Ti2Hf3Nb2C7 [Imm2, #44], under 10 GPa | GGA-PBEsol | lattice parameter a: 3.131 Å | b lattice parameter: 4.432 Å | c-axis lattice parameter: 21.87 Å | theoretical density: 9.862 g/cc | mean distance to the closest neighbouring atom: 2.187 Å | shortest Ti–X distance (X in the first shell): 2.137 Å
triphylite (LiFePO4), biaxial ε∥ = +1.6%, (100) plane | GGA-PBE (remark: not the ground state) | lattice parameter a: 10.27 Å | b lattice parameter: 6.132 Å | c-axis lattice parameter: 4.809 Å | theoretical density: 3.462 g/cc | mean distance to the closest neighbouring atom: 1.715 Å | shortest Fe–X distance (X in the first shell): 2.084 Å [experiment: LiFePO4 (olivine (triphylite), Pnma): a = 10.343, b = 6.018, c = 4.701 Å (300 K, Pnma setting, powder XRD, on the paper's own axes); unstrained LiFePO4 (Pnma): density 3.7 g/cm³]